First-principles data

Calculations on AsCs2Mg4Rb2Sb3 (space group I4mm) with PET-OMAD-S (machine-learned potential) yield a ΔEf of -0.6 eV/atom.
Calculations on Te8W5 (space group C2/m) with GGA-PBEsol yield a theoretical energy gap of 0.0 eV.
With optPBE-vdW, we obtain for C2Fe2Pr (space group I4/mmm) (remark: doubtful) a ΔEf of -0.3 eV/atom.
With PET-OMat-S (machine-learned potential), we obtain for Co2Ga2Sn (space group P-3m1) a ΔEf of -0.1 eV/atom.
With rVV10, we obtain for C10H4I2N4S4 (space group P21/c) an atomic volume of 16 Å³/atom.
Calculations on N2SiTi4Zr (space group P-6m2) with HSE yield a ΔEf of -1.1 eV/atom.
With HSE, we obtain for hexagonal InNi3 (under an applied pressure of 12 GPa) (remark: doubtful) an atomic volume of 12 Å³/atom.
With rev-vdW-DF2, we obtain for ReSe3TeV (space group Pm) ((001)-plane biaxial strain: -2%) an average DOS within approximately ±0.2 eV of the Fermi level of 0.396 states/eV per atom, an E(ε) − E(0) of 8.730 meV per atom and an avg. in-plane stress (+ = tension) of -3.376 GPa.
Calculations on S3Se7Sn2Ti3 (space group P3m1) with HSE yield a theoretical energy gap of 0.8 eV.
With GGA-PBEsol, we obtain for BaCdPd2 (space group Pmmn) (same cell size and shape as BaPd2Ga) an average DOS within approximately ±0.2 eV of the Fermi level of 0.379 states/eV per atom.
Calculations on Sr2VO4 (space group I4/mmm) (on the lattice of Sr2SiO4) with r²SCAN yield a net spin moment of 0.1 μ_B/atom.
Calculations on AuNi8RhV2 (space group P-4m2) with MACE-MPA-0 (machine-learned potential) yield a C44 of 103.9 GPa, an isotropic Poisson ratio (VRH) of 0.312, a speed of sound (longitudinal, polycrystalline) of 5.928 km s⁻¹, an aggregate shear-wave velocity VS of 3.099 km s⁻¹ and a ΘD (elastic) of 448.4 K.
Calculations on BiFPbSe2 (space group P4/nmm) with HSE yield a theoretical energy gap of 1.2 eV.
Calculations on CdF4H2 (space group C2/m) (under an applied pressure of 2.5 GPa) with HSE06+BSE yield a lowest direct exciton binding energy of 1.165 eV and an index of refraction n at a wavelength of 589 nm accounting for electron-hole attraction of 1.532.
Calculations on CoPt3 (space group I4/mmm) with GGA-PBEsol yield a net spin moment of 0.7 μ_B/atom. Experiment gives Co0.25Pt0.75 (Pm-3m) a saturation moment per atom of 0.61 μB.
With GGA-PBEsol, we obtain for Cd4Ge3La4Si (space group C2) a lowest optical-branch frequency at the BZ center (negative for an imaginary mode) of 27.37 1/cm.